DFT results

compound	symmetry	experimental value	method	remark	heat of formation [eV/atom]
KN3	R-3m	KN3 (I4/mcm): formation enthalpy 1.381 kJ/mol (thermochemical measurement)	RPA@r2SCAN	-	0.00
In2PBi	P3m1	-	DFT-LDA	-	-0.01
MgCdS2	Pmmn	-	DFT (PBEsol)	-	-1.01
BaZnGe	P63/mmc	-	DFT (r2SCAN)	-	-0.59
BiGaF6	R-3	-	hybrid DFT (HSE06)	-	-2.62
SrMg2Zn2	I4/mmm	-	MS2	doubtful: it includes the strain energy of another functional's geometry	-0.13
Ba2IBr3	P-4m2	-	DFT (r2SCAN)	-	-2.54
V2GeSn	Pmm2	-	SOGGA11	-	0.04
Sr2Mn2OS2F2	I4/mmm	-	r2SCAN+rVV10	-	-2.71
ZnCd3STe3	R3m	-	hybrid DFT (HSE06)	-	-0.61
ZrNiSi	Imma	-	DFT (r2SCAN)	-	-0.74
ZrAlC2	P4/mmm	-	DFT (r2SCAN)	-	-0.10
Ni2GaAl	Fm-3m	-	DFT (r2SCAN)	-	-0.52
Ta2V2CN3	P3m1	-	hybrid DFT (HSE06)	doubtful: it includes the strain energy of another functional's geometry	-0.97
NbMo2	P4/nmm	-	PET-MAD-S 1.6 (machine-learned potential)	-	-0.04
SrCa2Au	P4mm	-	DFT (PBEsol)	-	-0.38
Sr3V2O6	I4/mmm	-	BEEF-vdW	doubtful: it includes the strain energy of another functional's geometry	-2.66
Sc2SnSeS3	Cm	-	r2SCAN+SOC	-	-1.63
NbRuAl2	P4/mmm	-	revTPSS	-	-0.49
Sc3S4	C2/m	-	DFT (r2SCAN)	-	-2.26
ZrPtAl	P63/mmc	-	RPA@r2SCAN	-	-0.99
Y3CoAl3Sn2	P-62m	-	DFT (r2SCAN)	-	-0.66
Mo2PtCu	Pmm2	-	optPBE-vdW	-	-0.06
Al2SiS	I-42d	-	PET-OMAD-S (machine-learned potential)	-	-0.33